| Formula | Space group | Case | measured | Theory | Remark | Volume [Å³ per atom] |
|---|---|---|---|---|---|---|
| Li4Cs2Br5Cl | #121 | P = 1 GPa | - | PBEsol | - | 26.9 |
| α-tin | #227 | - | volume = 34.19 Å³/atom (diffraction) | LDA | - | 34.3 |
| intermetallic Ti2Cr | #63 | under uniaxial strain of +1.2% in the [010] direction | - | PBEsol | - | 14.6 |
| hcp cobalt | #194 | - | volume = 11.07 Å³/atom (diffraction) | r2SCAN | - | 10.6 |
| CsRb2KH4 (cesium rubidium potassium hydride) | #65 | - | - | r2SCAN | - | 27.2 |
| intermetallic LaCaNi4In2 | #187 | - | - | PBEsol | - | 19.2 |
| Ga4P3As | #38 | - | - | r2SCAN | - | 20.8 |
| Y3Se2SF3 | #155 | - | - | PBEsol | - | 17.3 |
| intermetallic Hf4IrAu | #123 | under uniaxial strain of +3% in the [001] direction | - | r2SCAN | - | 19.7 |
| TaPt2S2Se4 | P3m1 | - | - | r2SCAN+rVV10 | - | 21.4 |
| In4As2NP | #8 | under uniaxial strain of +3% in the [001] direction | - | BEEF-vdW | - | 25.8 |
| Ga2In4P3As3 | #156 | P = 2 GPa | - | PET-OMat-S (machine-learned potential) | - | 25.3 |
| TiNbSe4 (titanium niobium selenide) | #10 | biaxial ε∥ = +2%, (001) plane | - | rVV10 | - | 23.2 |
| spinel nickel germanate | - | biaxial ε∥ = -2%, (001) plane | - | rigid-ion Morse (force field) | - | 9.9 |
| trigonal selenium | - | biaxial ε∥ = -0.75%, (10-10) plane | unstrained Se (P3121): volume = 27.26 Å³/atom (diffraction) | r2SCAN+D4 | - | 27.5 |
| MnGa4 | Im-3m | at 2 GPa | - | r2SCAN | - | 16.9 |
| 1T-hafnium diselenide | - | under uniaxial strain of -0.8% in the [11-20] direction | - | HSE06+D3(BJ) | - | 23.3 |
| intermetallic Hf2PtAl3 | #65 | - | - | PBEsol | - | 16.9 |
| intermetallic MnPd | #123 | - | volume = 14.84 Å³/atom (diffraction) | MACE-MPA-0 (machine-learned potential) | doubtful: it relaxed to a cell whose proportions differ from the given one's by over 8% | 15.2 |
| Al2In2N3As | #6 | biaxial ε∥ = -3%, (001) plane | - | SOGGA | - | 14.6 |
| intermetallic SrTi2Ir3 | #123 | - | - | HISS | - | 17.0 |
| In4HgSb4S | #160 | - | - | PBEsol | - | 32.9 |
| Sc2ZnAg | Fm-3m | - | - | HSEsol | - | 19.0 |
| antimony trioxide | #14 | biaxial ε∥ = -3.6%, (010) plane | unstrained Sb2O3 (Fd-3m): volume = 17.17 Å³/atom (diffraction) | r2SCAN+D3(BJ) | doubtful: it relaxed to a cell whose proportions differ from the given one's by over 8% | 17.4 |
| VRuNi | P-6m2 | - | - | PBEsol | - | 12.2 |
| NbZnI4 (niobium zinc iodide) | #12 | - | - | r2SCAN+rVV10 | - | 31.6 |
| ZrHfS2Se2 | #8 | under uniaxial strain of +2% in the [010] direction | - | r2SCAN+D3(BJ) | - | 24.2 |
| InN | F-43m | - | InN (P63mc): volume = 15.39 Å³/atom (diffraction) | PET-OMAD-S+D3(BJ) (machine-learned potential) | - | 15.2 |
| NaRbTeCl6 | #149 | under uniaxial strain of -1.2% in the [1-100] direction | - | r2SCAN | - | 33.5 |
| Li2PbGeCl6 | R3 | - | - | PBEsol | - | 23.3 |
| BaAl2Te4 (barium aluminum telluride) | #97 | - | BaAl2Te4 (P4/nbm): volume = 34.77 Å³/atom (diffraction) | PBEsol | - | 34.0 |
| K3RbF8 (potassium rubidium fluoride) | #71 | - | - | r2SCAN+D3(BJ)-ATM | - | 16.7 |